Calculated properties

* TaZr2SbN4 (space group P-6m2): DFT (PBEsol) density 9.003 g/cc, average nearest-neighbor distance ⟨dNN⟩ 2.237 angstrom, a 3.110 angstrom, cell length c 11.92 angstrom, mean distance d_avg of the 6 nearest atoms from the Sb site 2.695 angstrom
* L12 Pt3Y: DFT (PBEsol) orientationally averaged unscreened plasma frequency 4.997 eV, (ρλ)_avg over directions 10.06 10⁻¹⁶ Ω m², Poisson's ratio (Voigt–Reuss–Hill average) 0.306, polycrystalline longitudinal sound velocity 4.325 km s⁻¹, transverse sound velocity vt of the polycrystalline aggregate 2.285 km s⁻¹, Debye temperature from elastic constants 297.1 K
* scandium aluminum nitride Sc2AlN3 (space group I4/mmm), uniaxial strain ∥ [001]: +4.5%: PBE0 computed smallest direct gap 2.268 eV
* BPS4 (boron thiophosphate) (space group I-4): PET-OMAD-S (machine-learned potential) (remark: without LO-TO splitting) ω_max(Γ) 678 cm^-1
* YTlS2 (space group R-3m): DFT (PBEsol) average volume per atom 25 Å3/atom
* O3-sodium cobalt oxide: DFT-LDA incompressibility 170 GPa
* scandium aluminum nitride ScAlN2 (space group P-4m2), -1.6% isotropic strain within the (001) plane: PBE0 computed energy band gap 4.2 eV
* cubic potassium antimonide: SevenNet-l3i5 (machine-learned potential) average volume per atom 39 Å3/atom [experiment: volume = 38.29 Å³/atom (diffraction)]
* TiH2 (titanium hydride) (space group P42/mnm): DFT (PBEsol) minimum optical phonon frequency ω_min at the Γ point (imaginary modes negative) -596.5 cm^-1
* 3R-copper aluminum oxide, -2% isotropic strain within the (0001) plane: DFT (PBEsol) (0001) out-of-plane strain 0.644 %
* Al2InP2As (space group I-4m2), +1.5% isotropic strain within the (001) plane: DFT (PBEsol) minimum optical phonon frequency ω_min at the Γ point (imaginary modes negative) 78.53 cm^-1, κl,avg (300 K) 24.96 W/(m K), phonon thermal conductivity perpendicular to the c-axis at room temperature 29.50 W/(m K), Tr(κL)/3 at room temperature with zero isotopic mass variance 25.02 W/(m K)
* GeSi3 (space group P3m1), -0.8% isotropic strain within the (0001) plane: GFN1-xTB (tight binding) (remark: doubtful) me* 0.30 m0
* NiCuGa intermetallic (space group P3m1): DFT-LDA computed energy band gap 0.0 eV
* bcc rubidium, +2.4% isotropic strain within the (111) plane: DFT (PBEsol) phonon-limited in-plane resistivity ρab at room temperature 17.50 μΩ-cm, phonon contribution to the c-axis resistivity at room temperature 15.46 μΩ-cm, λ 0.197, average distance an electron travels between collisions at room temperature 15.99 nm [experiment: unstrained Rb (Im-3m): resistivity = 11.54 μΩ cm (273.15 K); unstrained Rb (bcc, Im-3m): resistivity = 13.1 μΩ cm (298 K)]
* rock-salt tin telluride (space group Fm-3m): DFT (PBE) Poisson's ratio (Voigt–Reuss–Hill average) 0.228, polycrystalline longitudinal sound velocity 3.548 km s⁻¹, transverse sound velocity vt of the polycrystalline aggregate 2.107 km s⁻¹, Debye temperature from elastic constants 217.2 K [experiment: Poisson's ratio = 0.3 (ultrasonic pulse echo), longitudinal speed of sound = 3005 m/s, transverse speed of sound = 1750 m/s (ultrasonic pulse echo), Debye temperature = 175 K (cubic NaCl, calorimetric, three-dimensional Debye fit, 50 K to room temperature)]
* AgInTe2 (space group I-42d): vdW-DF-C09 ΔHf -0.1 eV atom⁻¹ [experiment: formation enthalpy = -123 kJ/mol, or -0.3187 eV/atom]
* Rb2SiF6 (rubidium hexafluorosilicate) (space group Fm-3m): DFT-LDA computed smallest direct gap 7.706 eV
* zinc-blende beryllium selenide (space group F-43m): B3LYP computed energy band gap 4.1 eV [experiment: band gap = 4.2 eV]
* 4H-silver (space group P63/mmc), initial space group P63/mmc: EAM (force field) total energy with respect to the face-centered cubic phase 0.17 meV/atom
* cubic cadmium selenide (space group F-43m), uniaxial strain ∥ [001]: -2.4%: DFT (PBEsol) mh* (harmonic average over directions) 0.112 m0, modulus of rigidity (Hill average) 15.15 GPa, VRH Young's modulus 41.51 GPa, E(ε) − E(0) 1.246 meV/atom, applied uniaxial stress (σ > 0 for tension) -0.542 GPa [experiment: CdSe (F-43m): Young's modulus = 53 GPa (film, on GaSb (211)B substrate, nanoindentation); unstrained CdSe (P63mc): hole mass = 0.6 m_e (density-of-states), shear modulus = 15.29 GPa (polycrystal, 295 K, from pulse-echo speeds of sound)]
* NaCl-type yttrium monosulfide: DFT (PBEsol) average DOS within approximately ±0.2 eV of the Fermi level 0.437 states/eV per atom, mean Fermi velocity ⟨vF⟩ 9.025 10⁵ m/s, modulus of rigidity (Hill average) 49.69 GPa, VRH Young's modulus 128.6 GPa, elastic constant C11 263.6 GPa, elastic constant C12 24.50 GPa [experiment: shear modulus = 48.88 GPa (NaCl type, polycrystal), Young's modulus = 125.5 GPa (single crystal, isotropic average of ultrasonic single-crystal elastic constants), C11 = 250 GPa, C12 = 20 GPa]
* rock-salt calcium selenide, at a pressure of 4 GPa: GW (G0W0@PBE) computed energy band gap 3.3 eV [experiment: CaSe (NaCl type, Fm-3m) at ambient pressure: band gap = 3.85 eV (single crystal, 2 K, indirect, X conduction band to Gamma valence band)]
* lead cadmium selenide PbCdSe2 (space group R-3m): DFT (PBEsol) (remark: doubtful) average high-frequency dielectric constant 16.55, long-wavelength index of refraction (isotropic average) 4.069
* indium aluminum nitride InAlN2 (space group R-3m): DFT-LDA computed energy band gap 2.0 eV [experiment: Al0.5In0.5N (alloy, wurtzite, P63mc): optical gap = 2.56 eV (film, sputtered on sapphire, degenerate n-type 10^20-10^21 cm-3, Burstein-Moss shifted)]
* K4BrCl3 (space group Pm-3m): DFT (PBE) average volume per atom 34 Å3/atom
* niobium zirconium nitride NbZr3N4 (space group P4/mmm): DFT (PBEsol) average volume per atom 11 Å3/atom
* ZnSiN2 (zinc silicon nitride) (space group R3m), -0.75% isotropic strain within the (0001) plane: PBE+D3(BJ) incompressibility 186 GPa
* WMoC (space group P3m1): DFT (PBEsol) bulk resistivity at room temperature 12 μΩ-cm
* BN (boron nitride) (space group P-6m2), -3% isotropic strain within the (0001) plane: optB88-vdW E(ε) − E(0) 58.96 meV/atom, mean biaxial stress (tension positive) -37.56 GPa
* CsCl-type AgMg, at a pressure of 15 GPa: DFT (r2SCAN) average volume per atom 16 Å3/atom [experiment: AgMg (Pm-3m) at ambient pressure: volume = 16.85 Å³/atom (diffraction)]
* LiF (lithium fluoride): PBE+D3 computed energy band gap 9.2 eV [experiment: band gap = 13.6 eV (direct, at zone centre)]
* lutetium zirconium boride LuZr2B6 (space group R-3m): PET-OMAD-S (machine-learned potential) modulus of rigidity (Hill average) 196.5 GPa, VRH Young's modulus 458.5 GPa, Γ-point frequency of the computational cell's topmost phonon branch 756.7 cm^-1, ΔH_mix relative to LuB2 (P6/mmm) and ZrB2 (P6/mmm) -0.070 meV/atom, Poisson's ratio (Voigt–Reuss–Hill average) 0.167, polycrystalline longitudinal sound velocity 8.033 km s⁻¹